Calculated properties

DFT-HSE06 predicts that chalcopyrite zinc silicon nitride (+2% equibiaxial strain in (110)) (remark: without LO-TO splitting) has a maximum zone-center phonon frequency (no LO-TO splitting) of 877 cm-1. DFT-r2SCAN gives brownmillerite barium indate (under uniaxial strain of +2.4% in the [100] direction) (remark: without LO-TO splitting) a maximum zone-center phonon frequency (no LO-TO splitting) of 660 cm-1. Experimentally, Li2O (Fm-3m) has a highest zone-centre phonon of 520 cm⁻¹ (antifluorite, powder, Raman spectroscopy). r2SCAN+D3(BJ)-ATM gives Li2O [Fm-3m] (remark: without LO-TO splitting) a maximum zone-center phonon frequency (no LO-TO splitting) of 557 cm-1. HSE06+D3 predicts that body-centered cubic sulfur hexafluoride (external pressure of 4 GPa) (remark: without LO-TO splitting) has a maximum zone-center phonon frequency (no LO-TO splitting) of 915 cm-1. DFT-PBEsol predicts that CuScHf [P4/nmm] (remark: without LO-TO splitting) has a maximum zone-center phonon frequency (no LO-TO splitting) of 201 cm-1. DFT-PBEsol predicts that In4GaP5 [I-4] (remark: without LO-TO splitting) has a maximum zone-center phonon frequency (no LO-TO splitting) of 351 cm-1. DFT-PBEsol predicts that W$_7$V [P4/mmm] (remark: without LO-TO splitting) has a maximum zone-center phonon frequency (no LO-TO splitting) of 283 cm-1. DFT-PBEsol gives Li2BaSrSb2 [P-3m1] (on the lattice of Li2BaCaSb2) (remark: without LO-TO splitting) a maximum zone-center phonon frequency (no LO-TO splitting) of 371 cm-1. DFT-r2SCAN predicts that CuPdAs [F-43m] (remark: without LO-TO splitting) has a maximum zone-center phonon frequency (no LO-TO splitting) of 200 cm-1. DFT-PBEsol gives Zn5Hg3S8 [P3m1] (on the lattice of Cd5Hg3S8) (remark: without LO-TO splitting) a maximum zone-center phonon frequency (no LO-TO splitting) of 280 cm-1. DFT-r2SCAN gives TaNi2Si2 [I4/mmm] (remark: without LO-TO splitting) a maximum zone-center phonon frequency (no LO-TO splitting) of 564 cm-1. DFT-r2SCAN predicts that Pb$_3$BaO$_4$ [I4mm] (under uniaxial strain of +1.5% in the [100] direction) (remark: without LO-TO splitting) has a maximum zone-center phonon frequency (no LO-TO splitting) of 459 cm-1. r2SCAN+D3(BJ) gives Au2AsPSe8 [P1] (remark: without LO-TO splitting) a maximum zone-center phonon frequency (no LO-TO splitting) of 466 cm-1. r2SCAN+D3(BJ) gives Mo2S2SeTe [Cm] (-2% biaxial strain in the (100) plane) (remark: without LO-TO splitting) a maximum zone-center phonon frequency (no LO-TO splitting) of 440 cm-1. As measured, BaSi2 (orthorhombic, Pnma) has a highest zone-centre phonon of 486 cm⁻¹ (film, Raman microscopy). DFT-PBEsol gives trigonal BaSi2 [P-3m1] (at 2 GPa) (remark: without LO-TO splitting) a maximum zone-center phonon frequency (no LO-TO splitting) of 437 cm-1. PET-OMat-S (machine-learned potential) gives Pt4GeSi [P4mm] (remark: without LO-TO splitting) a maximum zone-center phonon frequency (no LO-TO splitting) of 441 cm-1.